{"compound": "phenakite-type Li₂MoO₄", "method": "DFT (PBE)", "V/N [Å^3/atom]": 14.0, "experiment": "volume 13.49 Å³/atom (150 K, diffraction)"}
{"compound": "Sc₃CrO₆", "space_group": "R-3", "method": "B3LYP", "calculated smallest direct gap [eV]": 5.11}
{"compound": "barium hexaferrite (BaFe₁₂O₁₉)", "method": "revPBE+D3", "remark": "D3 may have made this false; the same as without the splitting, since it is a metal in revPBE+D3", "highest Γ-point phonon frequency including LO-TO splitting [cm⁻¹]": 610}
{"compound": "melilite-type Sr₂CdGe₂OS₆", "method": "optB86b-vdW", "a [Å]": 9.630, "unit cell dimension c [Å]": 6.199, "experiment": "a = 9.608 Å (single crystal, 296 K, single-crystal X-ray diffraction)"}
{"compound": "Co₃O₄", "space_group": "Fd-3m", "method": "DFT-LDA", "Co spin magnetic moment ms [Bohr magnetons]": 1.85, "experiment": "ordered moment 3.26 μB (for Co²⁺ on the tetrahedral site, at 4.2 K, by neutron diffraction)"}
{"compound": "beta-LiGaO₂", "method": "DFT (PBEsol)", "a [Å]": 5.398, "b-axis lattice constant [Å]": 6.365, "unit cell dimension c [Å]": 5.014, "experiment": "a = 5.395, b = 6.367, c = 5.005 Å (diffraction, on the paper's own axes)"}
{"compound": "cyanospinel K₂Zn(CN)₄", "method": "optB88-vdW", "G (polycrystalline average) [GPa]": 3.47, "tensile modulus (isotropic) [GPa]": 9.86, "Poisson's ratio of a randomly oriented polycrystal": 0.419, "C11 [GPa]": 26.9, "C12 [GPa]": 17.0, "C13 [GPa]": 17.0}
{"compound": "zinc-blende AlAs", "space_group": "F-43m", "method": "vdW-DF2", "remark": "without LO-TO splitting", "ω_max(Γ) [cm⁻¹]": 329, "experiment": "highest zone-centre phonon 363 cm⁻¹ (zinc blende, Raman)"}
{"compound": "Ba5Ta4O15", "space_group": "P-3m1", "method": "DFT (PBE)", "optical dielectric constant": 4.71}
{"compound": "Rb5Li6B11O22", "space_group": "C2", "system": "on the r2SCAN structure", "method": "B3LYP", "calculated smallest direct gap [eV]": 6.54}
{"compound": "perovskite KCuF₃", "space_group": "I4/mcm", "method": "BLYP", "remark": "without LO-TO splitting", "ω_max(Γ) [cm⁻¹]": 455}
{"compound": "Nb₃Br₈", "space_group": "R-3m", "method": "r2SCAN meta-GGA", "a [Å]": 7.132, "unit cell dimension c [Å]": 40.671, "experiment": "a = 7.08, c = 38.975 Å (β)"}
{"compound": "epsilon-Cu3Sn", "space_group": "Cmcm", "method": "vdW-DF2", "ΔEf [eV per atom]": 0.11, "experiment": "Cu3Sn (ε): formation enthalpy -31 kJ/mol (298 K)"}
{"compound": "K2Ce(PO4)2", "space_group": "I41/amd", "method": "DFT (PBE)", "V/N [Å^3/atom]": 16.5, "experiment": "volume 15.86 Å³/atom (diffraction)"}
{"compound": "CaFe₄Sb₁₂ skutterudite", "method": "DFT-LDA", "net magnetic moment μ [μ_B/atom]": 0.11}
{"compound": "L12 ZrRh₃", "method": "rev-vdW-DF2", "K0 [GPa]": 225}
{"compound": "BiTeCl", "space_group": "P63mc", "method": "B3LYP", "calculated smallest direct gap [eV]": 2.61, "experiment": "band gap 0.77 eV (an absorption edge that doping may raise slightly, at 5 K, by infrared transmission, on thin flakes)"}
{"compound": "monoclinic HfO₂", "system": "at the r2SCAN geometry", "method": "PBE0", "calculated Eg [eV]": 6.45, "experiment": "band gap 5.7 eV (monoclinic)"}
{"compound": "2H graphite (C)", "method": "B3LYP", "remark": "it relaxed far from the starting structure", "V/N [Å^3/atom]": 16.0, "experiment": "volume 8.82 Å³/atom (diffraction)"}
{"compound": "Cr₂GeC MAX phase", "space_group": "P6₃/mmc", "method": "PBE+D3", "V/N [Å^3/atom]": 10.9}
{"compound": "bertrandite (Be₄Si₂O₇(OH)₂)", "method": "vdW-DF2", "G (polycrystalline average) [GPa]": 75.2, "tensile modulus (isotropic) [GPa]": 171, "Poisson's ratio of a randomly oriented polycrystal": 0.137, "C11 [GPa]": 220, "C12 [GPa]": 17.6, "C13 [GPa]": 28.2}
{"compound": "diamond cubic Si", "method": "r2SCANh", "G (polycrystalline average) [GPa]": 70.2, "tensile modulus (isotropic) [GPa]": 170, "Poisson's ratio of a randomly oriented polycrystal": 0.213, "C11 [GPa]": 171, "C12 [GPa]": 62.6, "C13 [GPa]": 62.6, "experiment": "shear modulus 63.7 GPa (300 K), Young's modulus 160 GPa (298 K), Poisson's ratio 0.28 (cubic), C11 167.4 GPa (single crystal, 298 K), C12 63.9 GPa (diamond cubic, single crystal, 300 K, picosecond acoustics phonon imaging), C13 67.4 GPa (single crystal, sample axes, axes 1 and 2 not cube axes, laser ultrasonics group velocity)"}
{"compound": "spherocobaltite (CoCO₃)", "method": "B3LYP, Reuss's bound, as under hydrostatic pressure", "K0 [GPa]": 116, "experiment": "bulk modulus 125 GPa (calcite structure, powder, 300 K, high-pressure energy-dispersive XRD)"}
{"compound": "rock-salt LiI", "method": "DFT (PBE)", "a [Å]": 6.019, "experiment": "a = 6 Å (rock salt, X-ray diffraction)"}
{"compound": "AlB2-type TaB₂", "space_group": "P6/mmm", "method": "r2SCAN+rVV10", "E_coh [eV per atom]": 7.68, "experiment": "cohesive energy 502.9 kcal/mol, or 7.269 eV per atom (derived from formation enthalpy at 298 K)"}
{"compound": "Ba5Nb4O15", "space_group": "P-3m1", "method": "B3LYP", "remark": "of the electrons alone, at long wavelengths", "refr. index": 2.08, "Δn": 0.124}
{"compound": "zinc-blende GaN", "space_group": "F-43m", "method": "r2SCAN+D3", "a [Å]": 4.485, "experiment": "a = 4.52 Å (cubic, 300 K)"}
{"compound": "rock-salt RbCl", "space_group": "Fm-3m", "method": "rVV10", "G (polycrystalline average) [GPa]": 8.83, "tensile modulus (isotropic) [GPa]": 23.0, "Poisson's ratio of a randomly oriented polycrystal": 0.300, "C11 [GPa]": 47.8, "C12 [GPa]": 4.8, "C13 [GPa]": 4.8, "experiment": "shear modulus 7.64 GPa (rock salt, 300 K, Hill average of single-crystal elastic constants, ultrasonic pulse), Young's modulus 21 GPa (cubic, polycrystal, 293 K), Poisson's ratio 0.29 (cubic, polycrystal, 293 K), C11 36.589 GPa (NaCl type, single crystal, 298 K, adiabatic), C12 6.2 GPa (single crystal, 300 K)"}
{"compound": "wolframite-type MgMoO4", "space_group": "P2/c", "method": "HSE06+D3", "optical dielectric constant": 4.22}
{"compound": "monoclinic GaTe", "space_group": "C2/m", "method": "B3LYP", "remark": "it relaxed far from the starting structure", "calculated Eg [eV]": 2.39, "experiment": "band gap 1.8 eV (layered, 0 K)"}
{"compound": "yellow-phase CsSnI₃", "method": "rev-vdW-DF2", "V/N [Å^3/atom]": 43.6, "experiment": "volume 43.59 Å³/atom (300 K, diffraction)"}
{"compound": "Ni3Sn-type LaAl3", "space_group": "P63/mmc", "method": "HSE06 hybrid DFT", "ΔEf [eV per atom]": -0.53, "experiment": "formation enthalpy -176 kJ/mol (powder, direct calorimetry)"}